DFT results

## Mg20SiAs12 (Im-3)
HSE06 results
V/N: 21.2 Å³/atom

## MgP4Te (Pmn21)
r2SCAN+rVV10 results
V/N: 22.7 Å³/atom

## AlIrSe3 (#148)
r2SCAN+rVV10 results
V/N: 19.8 Å³/atom

## (SF3)(BF4) (I222)
r2SCAN+rVV10 results
V/N: 19.4 Å³/atom
measured: (SF3)(BF4) (Pnma): volume = 13.77 Å³/atom (diffraction)

## Cd2Nb2O7 (#227)
HSE06 results
V/N: 12.7 Å³/atom
measured: volume = 12.67 Å³/atom (diffraction)

## Ag5InSn (C2/c)
r²SCAN results
V/N: 19.2 Å³/atom

## PbBi3 (#166)
r2SCAN+rVV10 results
V/N: 33.5 Å³/atom

## BeSeO4 (#152)
r2SCAN+rVV10 results
V/N: 11.3 Å³/atom

## Pt2B (#194)
r²SCAN results
V/N: 12.8 Å³/atom

## Y3Cu2AuTe6 (#157)
r²SCAN results
V/N: 29.1 Å³/atom

## HoHCl2 (#194)
r2SCAN+rVV10 results
V/N: 19.1 Å³/atom

## CsAlO2 (#15)
r²SCAN results
V/N: 20.5 Å³/atom
measured: CsAlO2 (Fd-3m): volume = 16.60 Å³/atom (diffraction)

## Ti3V5Al (Imm2)
r²SCAN results
V/N: 15.3 Å³/atom

## ZrAsTe (#71)
r²SCAN results
V/N: 24.1 Å³/atom

## MgPb4 (#164)
r2SCAN+rVV10 results
V/N: 28.6 Å³/atom

## TlRaO3 (#140)
r²SCAN results
V/N: 16.4 Å³/atom